First-principles data

crystal, symmetry, case, method, remark, result, measured
LaO(OH), P21/m, -, r²SCAN, -, B0 91 GPa, -
Fe8Al, R-3, (10-11) surface, r²SCAN, -, WF 4.23 eV, -
trigonal Cu5FeSc6O13, P3m1, -, r²SCAN+U, -, volume 12.7 Å^3/atom, -
tetragonal Li5SbTe, I41md, -, r²SCAN+rVV10, -, calculated energy band gap 1.71 eV, -
triclinic K14AgBiO4(PO4)4(1-11), P1, -, r²SCAN, perhaps lowered by a distortion, E_surf 0.33 J/m², -
Fe2CoCu, P4/mmm, (100) surface, r²SCAN, -, WF 3.93 eV, -
YWN3, Cc, -, r²SCAN, -, E_form -1.05 eV atom⁻¹, -
monoclinic Ag2CdSiTe2Se2, C2, -, HSE06, -, calculated energy band gap 1.33 eV, -
hexagonal magnesium fluoride (MgF2), P-6m2, -, r²SCAN, -, volume 12.9 Å^3/atom, MgF2 (P42/mnm): volume 10.87 Å³/atom (diffraction)
cubic TaFe2Rh, Fm-3m, -, r²SCAN, -, largest local moment 2.83 Bohr magnetons; saturation magnetization 1.13 T; absolute DOS spin polarization at EF 9 %; energy gain of the FM state over the most stable alternative spin configuration 150 meV per magnetic atom, -
cubic V4Fe8Ga3Si, Pm-3m, -, r²SCAN, -, magnetization M 0.00 μB/atom, -
triclinic PtMoO5, P-1, -, r²SCAN+rVV10, -, magnetization M 0.00 μB/atom, -
rhombohedral bismuth telluride, R-3m, -, optB86b-vdW, -, volume 34.7 Å^3/atom, volume 33.95 Å³/atom (diffraction)
orthorhombic KSbTeSe, Pbcm, -, vdW-DF-cx, -, calculated energy band gap 0.51 eV, -
orthorhombic InSnSiN3, Pnma, -, r²SCAN+rVV10, -, magnetization M 0.00 μB/atom, -
orthorhombic BiCu2InTe4, Pnma, -, r²SCAN+rVV10, -, volume 29.8 Å^3/atom, -
Al2O3, Pna21, (011) surface, r²SCAN, may be polar, E_surf 1.56 J/m², Al2O3 (phase not stated): mean surface energy 0.905 J/m² (polycrystal)
Ni2Sb2Te5, Cm, -, r²SCAN+rVV10, -, volume 25.4 Å^3/atom, -
cubic Ru2HfGe, Fm-3m, -, r²SCAN, -, magnetization M 0.00 μB/atom, -
orthorhombic ZrTa2C2, Fddd, -, r²SCAN, -, D_calc 11.57 g/cm3; energy above the convex hull of competing phases 92 meV per atom; E_coh per atom 8.09 eV atom⁻¹; total density of states (TDOS) at EF 0.51 per eV per atom, -
tetragonal WPt3, I4/mmm, -, r²SCAN, -, volume 15.2 Å^3/atom, -
tetragonal Fe9Ni2Pt5, P4/mmm, -, r²SCAN, -, D_calc 12.64 g/cm3; energy above the convex hull of competing phases 19 meV per atom; E_coh per atom 5.22 eV atom⁻¹; total density of states (TDOS) at EF 0.59 per eV per atom, -
Re3Co, Pm-3n, "(110) surface, no spin", PBEsol, -, WF 4.75 eV, -
orthorhombic PbMg2O4, Imma, -, HSEsol, -, magnetization M 0.00 μB/atom, -